DFT results

Ru₂Pd₁₄CTe₁₆ [No. 38] (non-spin-polarized) was studied in DFT-r2SCAN, where its volume per atom equals 21.4 Å³ per atom.

Within r2SCAN+U, Sr₄Mg₄HgCo₃P₈O₃₂ [No. 1] is found to have a volume per atom of 12.1 Å³ per atom.

Ga₇Fe₈NiTe₈O₄₈ [No. 5] was studied in DFT-HSE06, where its volume per atom equals 10.5 Å³ per atom.

SnNa₄Se₄ [No. 114] was studied in DFT-r2SCAN, where its volume per atom equals 26.9 Å³ per atom.

Al₁₃La₁₆ [No. 189] was studied in DFT-r2SCAN, where its volume per atom equals 28.3 Å³ per atom. Measurements on Al13La16 (P-62m) find a volume of 28.16 Å³/atom (diffraction).

Sn₄TeSe₃ [No. 31] was studied in r2SCAN+rVV10, where its volume per atom equals 29.2 Å³ per atom.

GaTi₈C₄ [No. 87] was studied in DFT-PBEsol, where its volume per atom equals 13.0 Å³ per atom.

Within DFT-r2SCAN, InRb₂Ge₄As₇ [No. 8] is found to have a volume per atom of 28.7 Å³ per atom.